Simulation summary

Crystal & Space group & Case & measured & Method & Remark & Result \\
\hline
Cu3 Pt4 Sn1(100) surface & I4/mmm & 6.0 Å thin film & - & HSE06 & - & calculated band-gap energy 0.00 eV \\
Al2 As3 In1 & Cc & $\mathrm{Ti_{Al}}$ center (site 1 of 2), 1 in every 12 substituted & - & PBEsol & - & M$_{tot}$ per cell 1 μ_B; largest on-site spin moment 0.728 μ_B \\
ordered Sn$_{0.25}$Si$_{0.25}$Ge$_{0.5}$ & P$\bar{4}$m2 & $\mathrm{Ge_{Si}}^{0}$ center, 32-atom supercell, elemental reference states & - & SCAN+rVV10 & doubtful: it includes the strain energy of another functional's geometry & formation energy E$_{f}$ -0.12 eV \\
Hf1 Ni3 Pt3 Ti1 & Fmmm & - & - & MACE-MPA-0 (machine-learned potential) & - & atomic volume 14.2 Å³/atom \\
Co1 Pd3(11$\bar{2}$0) surface & R$\bar{3}$m & 6.7 Å thin film & - & r2SCAN & - & total magnetic moment per atom 0.77 μB/atom \\
ordered PbSe$_{0.5}$Te$_{0.5}$(100) surface & Pmn2$_{1}$ & 4.5 Å thin film & bulk PbSe0.5Te0.5 (alloy, Fm-3m): band gap 0.3 eV (300 K, optical gap) & HSE06 & - & calculated band-gap energy 1.82 eV \\
ordered Si$_{0.5}$Sn$_{0.5}$(001) surface & Fmmm & 16.4 Å thick hydrogen-passivated film & - & HSE12s & doubtful: this k-mesh is coarse for a metal & valence band maximum below the vacuum level 4.25 eV \\
Rh4Ni & I4/m & (101) surface, 9.4 Å film & - & r2SCAN & - & ⟨d$_{NN}$⟩ 2.563 angstrom; vertical distance between the film's topmost and bottommost nuclei 8.542 angstrom; smallest interatomic separation 2.503 angstrom \\
CuPtF6 & P-1 & Ga substituting for Cu (site 1 of 2), 1 in 6 & - & HSE06 & doubtful & calculated widest gap in the density of states around E$_{F}$ 2.019 eV \\
Bi1 Ga1 Se3(001) surface & P2$_{1}$/m & 20.0 Å thin film & - & SOGGA & doubtful: it includes the strain energy of another functional's geometry & surface energy σ 0.40 J m-2 \\
C2 Cr1 U1 & Pnma & $\mathrm{Si_{C}}$ center (6-fold site), 1 in every 16 substituted & - & SOGGA & doubtful: it includes the strain energy of another functional's geometry & substitution energy E$_{sub}$ 2.06 eV \\
Al1 Fe2 Zn1 & P4/mmm & $\mathrm{V_{Zn}}^{0}$ center, 32-atom host supercell & - & PBEsol & doubtful & M$_{tot}$ per cell 32.85 μ_B \\